Q: What does DFT (r2SCAN) give for orthorhombic Ni3B2 (Immm, No. 71) (+1% uniaxial strain along [001])?
A: The lattice parameter along the a axis is 3.027 Å, the length of lattice vector b is 4.418 Å, the cell length c is 6.311 Å, the ρ is 7.779 g/cc, the mean NN distance is 1.964 Å and the shortest Ni–neighbor distance in the first coordination shell is 2.013 Å.
In the lab, unstrained Ni3B2 (phase not stated) shows a density of 7.5 g/cm³ (pycnometric).

Task: estimate the hybrid DFT (HSE06) result for BeZnSe2 (Cm) (+1.6% uniaxial strain along [010]).
Answer: lattice parameter along the a axis 12.64 Å, length of lattice vector b 3.876 Å, cell length c 6.645 Å, ρ 4.811 g/cc, mean NN distance 2.292 Å and shortest Be–neighbor distance in the first coordination shell 2.218 Å

Task: estimate the DFT (r2SCAN) result for tetragonal TiMn2Fe5 (I4/mmm, No. 139) (-3% biaxial strain in the (001) plane) (remark: doubtful).
Answer: lattice parameter along the a axis 3.471 Å, cell length c 16.68 Å, ρ 7.220 g/cc, mean NN distance 2.455 Å, shortest Mn–neighbor distance in the first coordination shell 2.457 Å and largest Mn–ligand distance in the first coordination shell 2.742 Å

Task: estimate the hybrid DFT (HSE06) result for a two-dimensional (2D) nanosheet of InBr3.
Answer: lattice parameter along the a axis 6.846 Å, mean NN distance 2.694 Å and thickness d from the bottommost to the topmost atom 3.098 Å

Task: estimate the hybrid DFT (HSE06) result for MgB4 (Pnma).
Answer: lattice parameter along the a axis 5.450 Å, length of lattice vector b 4.373 Å, cell length c 7.406 Å, ρ 2.542 g/cc, mean NN distance 1.832 Å and shortest Mg–neighbor distance in the first coordination shell 2.362 Å
As measured, it has a = 5.464, b = 4.428, c = 7.472 Å (diffraction, on the paper's own axes) and a density of 2.495 g/cm³ (pycnometry).

Q: What does DFT (r2SCAN) give for trigonal Na2TeF6 (P312, No. 149)?
A: The lattice parameter along the a axis is 5.730 Å, the cell length c is 4.677 Å, the ρ is 3.591 g/cc and the mean NN distance is 2.132 Å.

Q: What does hybrid DFT (HSE06) give for monoclinic Pb6S5Se (C2/m, No. 12) (+0.8% uniaxial strain along [100])?
A: The lattice parameter along the a axis is 7.405 Å, the length of lattice vector b is 12.72 Å, the cell length c is 7.329 Å, the ρ is 7.569 g/cc, the mean NN distance is 2.978 Å and the shortest Se–neighbor distance in the first coordination shell is 3.047 Å.

Q: What does r2SCAN+D3(BJ) give for hexagonal YHCl2 (P63/mmc, No. 194) (-0.5% uniaxial strain along [1-100])?
A: The lattice parameter along the a axis is 3.715 Å, the cell length c is 13.00 Å, the ρ is 3.426 g/cc, the mean NN distance is 2.455 Å, the shortest Y–neighbor distance in the first coordination shell is 2.143 Å and the largest Y–ligand distance in the first coordination shell is 2.151 Å.

Task: estimate the DFT (r2SCAN) result for rhombohedral NbVRu3Ge2 (R3m, No. 160).
Answer: lattice parameter along the a axis 4.214 Å, cell length c 20.65 Å, ρ 9.293 g/cc and mean NN distance 2.548 Å

Task: estimate the DFT (PBEsol) result for Co12Cu3Pd (P-6m2).
Answer: lattice parameter along the a axis 4.960 Å, cell length c 8.124 Å, ρ 9.635 g/cc and mean NN distance 2.426 Å

Q: What does DFT (r2SCAN) give for cubic Nb6MnAl (Pm-3, No. 200)?
A: The lattice parameter along the a axis is 5.120 Å, the ρ is 7.910 g/cc and the mean NN distance is 2.578 Å.

Task: estimate the DFT (r2SCAN) result for In2Ga2N3As (P3m1).
Answer: lattice parameter along the a axis 3.568 Å, cell length c 11.70 Å, ρ 6.257 g/cc, mean NN distance 2.069 Å, shortest N–neighbor distance in the first coordination shell 1.937 Å and largest N–ligand distance in the first coordination shell 2.184 Å

Q: What does DFT (PBEsol) give for IrHgS4 (P2/m)?
A: The lattice parameter along the a axis is 4.417 Å, the length of lattice vector b is 3.633 Å, the cell length c is 7.115 Å, the ρ is 7.622 g/cc, the mean NN distance is 2.298 Å and the conventional-cell β is 96.23 °.

Task: estimate the DFT (r2SCAN) result for Y8ON (C2).
Answer: lattice parameter along the a axis 11.72 Å, length of lattice vector b 5.360 Å, cell length c 10.54 Å, ρ 4.169 g/cc, mean NN distance 2.192 Å and conventional-cell β 116.9 °

Q: What does hybrid DFT (HSE06) give for orthorhombic Sc3InAl2N6 (Amm2, No. 38) (-2.4% uniaxial strain along [010])?
A: The lattice parameter along the a axis is 4.451 Å, the length of lattice vector b is 4.334 Å, the cell length c is 13.09 Å, the ρ is 5.099 g/cc, the mean NN distance is 2.091 Å and the shortest N–neighbor distance in the first coordination shell is 2.014 Å.

Q: What does DFT (PBEsol) give for cubic Sr2FeCrSe6 (Fm-3m, No. 225)?
A: The lattice parameter along the a axis is 9.709 Å, the ρ is 5.493 g/cc, the mean NN distance is 2.620 Å, the shortest Cr–neighbor distance in the first coordination shell is 2.442 Å and the largest Cr–ligand distance in the first coordination shell is 2.442 Å.

Q: What does hybrid DFT (HSE06) give for LuCuO2 (R-3m) (-0.8% uniaxial strain along [1-100])?
A: The lattice parameter along the a axis is 3.432 Å, the cell length c is 17.22 Å, the ρ is 7.634 g/cc, the mean NN distance is 1.931 Å, the shortest Cu–neighbor distance in the first coordination shell is 1.829 Å and the largest Cu–ligand distance in the first coordination shell is 1.829 Å.

Q: What does DFT (r2SCAN) give for tetragonal RuPt2Ni2Ga5 (P4mm, No. 99)?
A: The lattice parameter along the a axis is 3.044 Å, the cell length c is 14.48 Å, the ρ is 11.85 g/cc, the mean NN distance is 2.560 Å, the shortest Ru–neighbor distance in the first coordination shell is 2.570 Å and the largest Ru–ligand distance in the first coordination shell is 3.044 Å.

Task: estimate the DFT (r2SCAN) result for Au3Cu (Pmmn).
Answer: lattice parameter along the a axis 4.692 Å, length of lattice vector b 5.593 Å, cell length c 4.932 Å, ρ 16.79 g/cc and mean NN distance 2.786 Å

Task: estimate the HSE06+D3 result for rhombohedral As2S2Se (R3m, No. 160) (+0.5% biaxial strain in the (0001) plane).
Answer: lattice parameter along the a axis 3.654 Å, cell length c 27.44 Å, ρ 4.600 g/cc, mean NN distance 2.555 Å, shortest Se–neighbor distance in the first coordination shell 2.573 Å and largest Se–ligand distance in the first coordination shell 2.573 Å

Q: What does DFT (r2SCAN) give for Ta5Nb5Mn2 (Pmmm)?
A: The lattice parameter along the a axis is 3.216 Å, the length of lattice vector b is 4.614 Å, the cell length c is 13.56 Å, the ρ is 12.20 g/cc and the mean NN distance is 2.716 Å.

Task: estimate the DFT (r2SCAN) result for tetragonal Sr4Zn8SnGeSi6 (I-42m, No. 121) (at 7.5 GPa).
Answer: lattice parameter along the a axis 5.938 Å, cell length c 20.61 Å, ρ 5.637 g/cc, mean NN distance 2.581 Å, shortest Zn–neighbor distance in the first coordination shell 2.353 Å and largest Zn–ligand distance in the first coordination shell 2.624 Å

Task: estimate the DFT (r2SCAN) result for monoclinic Ba2CaTaO6 (C2/m, No. 12) (+1% biaxial strain in the (001) plane).
Answer: lattice parameter along the a axis 10.52 Å, length of lattice vector b 6.064 Å, cell length c 6.037 Å, ρ 6.297 g/cc, mean NN distance 2.174 Å and shortest Ta–neighbor distance in the first coordination shell 1.992 Å

Task: estimate the hybrid DFT (HSE06) result for orthorhombic SrSnO3 (Imma, No. 74) (+2% biaxial strain in the (100) plane).
Answer: lattice parameter along the a axis 5.645 Å, length of lattice vector b 8.212 Å, cell length c 5.871 Å, ρ 6.207 g/cc, mean NN distance 2.168 Å and shortest O–neighbor distance in the first coordination shell 2.062 Å
Measurements on unstrained SrSnO3 (perovskite, Pnma) find a density of 6.434 g/cm³ (from unit-cell volume).